DFT results

| Formula | Space group | System | expt. | Theory | Remark | Result |
|---|---|---|---|---|---|---|
| VGe3 | Pm-3n, cubic | neutral vanadium antisite on the Ge site, supercell size: 32 atoms | - | PBE | doubtful | electronic DOS in a window of about ±0.4 eV centered on the Fermi energy 0.691 states/eV per atom; spin polarization P close to the Fermi level -2.57 %; total spin magnetic moment of the cell 10.76 Bohr magnetons; largest local spin magnetic moment μ_spin 1.460 Bohr magnetons |
| cotunnite-type barium hydride | - | (100) surface plane, d_slab = 13.3 Å | - | r2SCAN | - | ionisation energy 4.96 eV |
| ordered Sb2Se0.5Te2.5 | P2/m, monoclinic | Si-for-Sb substitution (next to 2 Se and 4 Te), doped with 12.5% silicon | - | rev-vdW-DF2 | - | a-axis length 7.267 Å; unit cell dimension b 4.213 Å; lattice constant c 10.38 Å; average distance from the dopant site to its 6 nearest neighbors 2.917 Å; relative change in mean atomic volume -3.099 % |
| ZrTiSiGe | Pm | Al substituting for Si (next to 2 Ge, 4 Ti and 3 Zr), 25% Al | - | PBEsol | - | a-axis length 5.227 Å; unit cell dimension b 3.738 Å; lattice constant c 13.67 Å; average distance from the dopant site to its 9 nearest neighbors 2.707 Å; relative change in mean atomic volume 1.376 % |
| rhombohedral copper scandium oxide | - | neutral H interstitial defect, supercell size: 28 atoms | undoped CuScO2 (3-layer polytype, R-3m): optical gap = 3.88 eV (powder, UV-vis absorption spectra) | HSE06 | doubtful | computed largest E_g near the Fermi energy 1.477 eV |
| VNbSe4 | Cmmm, orthorhombic | - | - | MACE-MPA-0 (machine-learned potential) | - | softest optical mode frequency at q = 0 (negative if unstable) 22.24 cm-1 |
| cubic titanium disulfide | - | (001) surface plane, d_slab = 12.0 Å | - | r2SCAN | doubtful: it includes the strain energy of another functional's geometry | surface energy γ 0.47 J m⁻² |
| NiFe | R-3m | neutral Fe vacancy, 32-atom cell, Ni-rich | - | PBE | - | E_form 1.73 eV |
| AlTaCSi | R3m, rhombohedral | - | - | AM05 | doubtful: it includes the strain energy of another functional's geometry | enthalpy of formation -0.23 eV atom⁻¹ |
| BaPbSn2O6 | I-42m, tetragonal | Ta-for-Sn substitution, site fraction 1/6 | - | PBE | doubtful | energy of substitution -4.33 eV |
| BaFe2S3 | Cmcm, orthorhombic | - | - | r2SCAN | - | electronic DOS in a window of about ±0.4 eV centered on the Fermi energy 0.483 states/eV per atom |
| Sn2CGe | R3m | (11-20) surface, 6.0 Å film | - | PBEsol | - | ionisation energy 4.34 eV |